First-principles data

We ran RS-DDH on cristobalite-type PNO in I2₁2₁2₁ and found that its calculated VBM–CBM gap is 8.14 eV.
When unstrained SnS (orthorhombic, Pnma) is measured, the band gap is 1.09 eV (300 K). We ran WC on alpha-tin monosulfide (under biaxial strain of +2% in the (100) plane) and found that its calculated VBM–CBM gap is 1.13 eV.
When PtSi₄C₄Sn in P3m1 (under biaxial strain of +0.5% in the (112̄0) plane) is calculated with HSE12s+SOC, the calculated VBM–CBM gap is 0.00 eV.
When MgHg₄STe₄ in I4̄m2 (under biaxial strain of -0.75% in the (001) plane) is calculated with B3PW91, the calculated VBM–CBM gap is 0.72 eV.
When ordered Ge₀.₅Si₀.₅O₂ in Cmmm is calculated with MGGAC, the calculated VBM–CBM gap is 4.56 eV.
We ran v2-sregTM on Li₂Cu₂TiS₄ in I4̄2m and found that its calculated VBM–CBM gap is 1.75 eV.
When ZrSeTe in C2/m (uniaxially strained by +1.6% along [100], zero transverse strain) is calculated with HSE06 (remark: doubtful), the calculated VBM–CBM gap is 0.26 eV.
When Cd5S2Se3 in R3m (+1% biaxial strain in the (0001) plane, other dimensions held) is calculated with r2SCAN, the calculated VBM–CBM gap is 1.04 eV.
When FrK4Br5 in Immm (+3.6% uniaxial strain along [010]) is calculated with HSE06, the calculated VBM–CBM gap is 5.24 eV.
When Ga2S2Te in I41md is calculated with PBEsol+SOC, the calculated VBM–CBM gap is 1.94 eV.
We ran HSE06 on In4AlPSb4 in R3m and found that its calculated VBM–CBM gap is 0.00 eV.
We ran HSE06+D3 on copper(I) dicyanamide in Cmcm and found that its calculated VBM–CBM gap is 3.87 eV.
When GaAl₄P₂N₃ in C2 is calculated with TPSSh, the calculated VBM–CBM gap is 2.12 eV.
When La₃SnO in Imm2 is calculated with HSE06, the calculated VBM–CBM gap is 0.00 eV.
We ran HSE06 on B₅P₃AsSb in R3m and found that its calculated VBM–CBM gap is 0.79 eV.
When Zn₃HfTi₂N₆ in C2/m is calculated with RS-DDH, the calculated VBM–CBM gap is 1.51 eV.
We ran PBEsol on B₃P₂Sb in P3m1 (under biaxial strain of -1.5% in the (0001) plane) and found that its calculated VBM–CBM gap is 0.00 eV.
We ran revTPSS on SrLaZn2Sb2 in P-3m1 (on the lattice of SrLaCu2Sb2) and found that its calculated VBM–CBM gap is 0.00 eV.
We ran HSE12 on PtCl2Br2 in P2/m and found that its calculated VBM–CBM gap is 1.88 eV.
When Ag₂Ga₂SSe₃ in C2 (under biaxial strain of -0.8% in the (001) plane) is calculated with PBEsol, the calculated VBM–CBM gap is 0.46 eV.
We ran LDA on ZrAuGe₂ in P4/nmm and found that its calculated VBM–CBM gap is 0.00 eV.
We ran B3PW91 on Li₂MgGeSe₄ in I4̄ and found that its calculated VBM–CBM gap is 3.40 eV.
When LaBS3 (Pna21) is measured, the band gap is 3.18 eV. We ran PBEsol on LaBS₃ in C2/m and found that its calculated VBM–CBM gap is 1.71 eV.
We ran AM05 on LiLu₂NbO₆ in R3 and found that its calculated VBM–CBM gap is 3.83 eV.
We ran r2SCAN on La₃Pt₆Cu₂Au in C2/m and found that its calculated VBM–CBM gap is 0.00 eV.
We ran DD-PBE0 on LuWN₃ in Pm and found that its calculated VBM–CBM gap is 1.44 eV.
When Ta₃In in P4/mmm (under biaxial strain of -1.2% in the (100) plane) is calculated with HISS+SOC, the calculated VBM–CBM gap is 0.00 eV.
When Ga7P2As4Sb in R3m is calculated with MGGAC, the calculated VBM–CBM gap is 0.87 eV.
When MgCuSi in P4/nmm is calculated with HSE06, the calculated VBM–CBM gap is 0.00 eV.
When thallium hexafluoroarsenate in R3̄ ((112̄0) biaxial strain, ε∥ = +3%, ε⊥ = 0) is calculated with r2SCANh, the calculated VBM–CBM gap is 6.40 eV.
We ran HSE06+D3 on Ca2In2S5 in P-3m1 and found that its calculated VBM–CBM gap is 1.71 eV.
Experimentally, CuAgZnSnS4 (I-4) has a band gap of 1.57 eV (film, reflectance). We ran HSE06 on kesterite CuAgZnSnS₄ and found that its calculated VBM–CBM gap is 1.14 eV.